First-principles data

hexagonal CuGaTi (P-62m) | HSE | volume: 14.5 Å³ per atom
triclinic Au2F8Sn (P-1) | r2SCAN+D3(BJ)-ATM | volume: 14.6 Å³ per atom
monoclinic AgAu2Pd4 (C2/c) | EAM (force field) | volume: 15.6 Å³ per atom
monoclinic Ca3GeSiSr (Pm) | HSE | volume: 29.4 Å³ per atom
O'3-NaNiO2 | r²SCAN | volume: 9.7 Å³ per atom [observed: volume = 9.98 Å³/atom (diffraction)]
monoclinic Bi2S3Te3Y8 (C2/m) | r²SCAN | volume: 27.1 Å³ per atom
cubic GeMg2Se4 (Fd-3m) | PET-MAD-S 1.6 (machine-learned potential) | volume: 23.0 Å³ per atom
hexagonal PtSc6Se2 (P-62m) | r²SCAN | volume: 20.2 Å³ per atom
rhombohedral Ag2BaPd (R-3m) | GGA-PBEsol | volume: 25.2 Å³ per atom
tetragonal Ca4GeTe5 (I4/mmm) | PET-OMat-S (machine-learned potential) | volume: 31.8 Å³ per atom
Zr6RuSi2 (P-62m) | r²SCAN | volume: 19.7 Å³ per atom
TiCo (Cmcm) | r²SCAN | volume: 13.0 Å³ per atom
orthorhombic Cu7Si (Immm) | r²SCAN | volume: 11.5 Å³ per atom
triclinic As4Cd4GeP4Si3 (P1) | HSE | volume: 22.9 Å³ per atom
tetragonal Br5Cs2ITh (I4mm) | PET-OMat-S (machine-learned potential) | volume: 45.1 Å³ per atom
rhombohedral Ge3Ta5Ti (R3) | GGA-PBEsol | volume: 17.5 Å³ per atom
fluorite-type F2Mg (Fm-3m) | PET-OMAD-S (machine-learned potential) | volume: 10.0 Å³ per atom [observed: F2Mg (P42/mnm): volume = 10.73 Å³/atom (diffraction)]
tetragonal N2TiZr (I4_1/amd) | r²SCAN | volume: 10.9 Å³ per atom
orthorhombic Ge4HfTi4Zr3 (Amm2) | GGA-PBEsol | volume: 17.5 Å³ per atom
Ga5BAs6 (Pm) | GFN1-xTB (tight binding) | volume: 22.0 Å³ per atom
monoclinic AlO4Sb (C2/m) | MACE-MPA-0+D3(BJ) (machine-learned potential) | volume: 11.9 Å³ per atom
cubic CaO6Ra2W (Fm-3m) | r²SCAN | volume: 15.5 Å³ per atom
rhombohedral C2Cr3 (R-3c) | LDA | volume: 9.0 Å³ per atom [observed: C2Cr3 (Pnma): volume = 8.98 Å³/atom (diffraction)]
orthorhombic GeNb2Ta3 (Cmmm) | GGA-PBEsol | volume: 17.1 Å³ per atom